Benchmark for A15 V3Ir

Volume
- lab: 13.70 Å³/atom (diffraction)
- calculated, DFT (PBE): 13.67 Å³/atom
- calculated, DFT (PBEsol): 13.22 Å³/atom
- calculated, MS0: 13.3 Å³/atom
- calculated, LAK: 13.8 Å³/atom
- calculated, PET-OMat-S (machine-learned potential): 13.69 Å³/atom
- calculated, r²SCAN+D3: 13.24 Å³/atom
- calculated, DFT (LDA): 12.91 Å³/atom
- calculated, DFT (r2SCAN): 13.45 Å³/atom
- calculated, hybrid DFT (HSE06): 13.25 Å³/atom
- calculated, rVV10: 13.91 Å³/atom
- calculated, BEEF-vdW: 13.7 Å³/atom
- calculated, SevenNet-0 (machine-learned potential): 13.7 Å³/atom
- calculated, PBE0: 13.23 Å³/atom
- calculated, r²SCAN-L: 13.59 Å³/atom

Debye temperature
- lab: 445 K (A15)
- lab: 460 K (calorimetric, specific heat)
- calculated, PBE0: 542 K
- calculated, DFT (LDA): 487 K
- calculated, RPBE: 469 K
- calculated, hybrid DFT (HSE06): 527 K
- calculated, DFT (r2SCAN): 493 K
- calculated, OFR2: 491 K
- calculated, DFT (PBEsol): 488.1 K
- calculated, r²SCAN+rVV10: 498 K
- calculated, B3LYP: 503 K
- calculated, DFT (PBE): 474 K
- calculated, revPBE: 471 K
- calculated, vdW-DF2: 435 K
- calculated, SCAN: 504 K
- calculated, r²SCAN0: 546 K